When SnNaN (P63mc, No. 186) ([0001] axis strained by -3%, remaining dimensions unchanged) is calculated with PBEsol (remark: without LO-TO splitting), the highest optical phonon frequency at Γ is 526 cm-1.
We ran r2SCAN on AuCu3-type In3Sc (Pm-3m, No. 221) ((111)-plane biaxial strain: -1.5%, cell clamped out of plane) and found that its mean nearest-neighbor separation is 3.132 Å, its minimum first-shell coordination distance d_min of In is 3.132 Å and its largest In–ligand distance in the first coordination shell is 3.164 Å.
As measured, unstrained CrLiS2 (phase not stated) has an ordered moment of 2.26 μB (for Cr, 4.2 K). We ran PBEsol on CrLiS2 (C2/m, No. 12) (-1.6% (001) biaxial strain) and found that its largest atomic spin magnetic moment is 2.619 μ_B, its total energy per atom referenced to zero strain is 4.121 meV per atom and its mean in-plane normal stress in the tension-positive convention is -2.690 GPa.
We ran PBEsol on Hg2ZnSe3 (I-4m2) and found that its softest optical mode frequency at q = 0 (negative if unstable) is 19.93 cm-1.
Experimentally, Pd (Fm-3m) has a volume of 14.75 Å³/atom (diffraction). When face-centered cubic Pd is calculated with PBE, the V/N is 15.3 Å3/atom.
We ran LDA on Al2AsSb (R3m, No. 160) (-0.75% (0001) biaxial strain) and found that its softest optical mode frequency at q = 0 (negative if unstable) is 55.80 cm-1.
We ran PBEsol on Al2B2N3Sb (Amm2, No. 38) (at p = 2 GPa) and found that its V/N is 13.8 Å3/atom.
We ran PBE on CoFe (Amm2) (-1.5% uniaxial strain along [001], other dimensions held) and found that its mean nearest-neighbor separation is 2.413 Å, its minimum first-shell coordination distance d_min of Fe is 2.406 Å and its largest Fe–ligand distance in the first coordination shell is 2.457 Å.
We ran PBE+D3(BJ) on CrMoO5S (Pm, No. 6) (-1% (001) biaxial strain) and found that its largest S–ligand distance in the first coordination shell is 1.998 Å and its strain perpendicular to the (001) plane is 0.772 %.
We ran PBEsol on AlScLa2O6 (P4/mmm, No. 123) (at p = 2.5 GPa) and found that its relative volume variation is -1.272 %.
Experiment gives ReO3 (Pm-3m) a volume of 13.02 Å³/atom (diffraction). We ran BLYP+U on cubic ReO3 (Pm-3m, No. 221) and found that its V/N is 14.0 Å3/atom.
We ran PBE on BaCO3 (R3m) and found that its total energy with respect to the P63/mmc structure is -80.38 meV per atom.
We ran r2SCAN on Sr2AlBiO6 (Fm-3m) and found that its V/N is 12.6 Å3/atom.
As measured, Li2O (antifluorite, Fm-3m) has a highest zone-centre phonon of 520 cm⁻¹ (powder, Raman spectroscopy). We ran PBEsol+SOC on Li2O (Pn-3m, No. 224) (remark: without LO-TO splitting) and found that its highest optical phonon frequency at Γ is 740 cm-1.
Measurements on unstrained RuAl (Pm-3m) find a volume of 13.39 Å³/atom (diffraction). We ran PBEsol on B2 RuAl (Pm-3m) (-3% uniaxial strain along [001]) and found that its V/N is 13.0 Å3/atom.
When VAsO5 (P-1, No. 2) (+1% (001) biaxial strain) is calculated with MACE-MPA-0+D3(BJ) (machine-learned potential), the total energy per atom referenced to zero strain is 1.104 meV per atom and the mean in-plane normal stress in the tension-positive convention is 1.124 GPa.
When Hf5SiN8 (I-4) (at 8 GPa) is calculated with r2SCAN, the calculated energy gap is 2.06 eV.
Experiment gives unstrained NiCsCl3 (P63/mmc) a volume of 25.93 Å³/atom (100 K, diffraction). We ran r2SCAN on NiCsCl3 (P63/mmc, No. 194) (uniaxial strain ∥ [0001]: +2.4%) and found that its V/N is 27.2 Å3/atom.
We ran PBE on InAlPSb (R3m) (+4.5% biaxial strain in the (0001) plane) and found that its strain perpendicular to the (0001) plane is -2.249 %.
When Fe3Os9B5 (Amm2, No. 38) is calculated with PBE, the unit-cell edge length a is 2.840 Å, the length of lattice vector b is 15.58 Å and the cell length c is 8.984 Å.
When w-BN (P63mc, No. 186) (uniaxial strain ∥ [1-100]: -2.4%) is calculated with revPBE, the effective mass of electrons is 0.42 m0.
We ran PBE on an ultrathin sheet of VHf2Se6 (biaxially strained in plane by +0.5%) and found that its net spin moment is 0.13 Bohr magnetons per atom.
We ran PBE on Fe2Cr2C (P4/mmm, No. 123) (remark: doubtful) and found that its ΔHf is 0.14 eV atom⁻¹.
We ran PET-OMat-S+D3(BJ) (machine-learned potential) on a sheet of Bi2Te2Se (+1% biaxial strain in its plane) (remark: without LO-TO splitting) and found that its highest optical phonon frequency at Γ is 160 cm-1.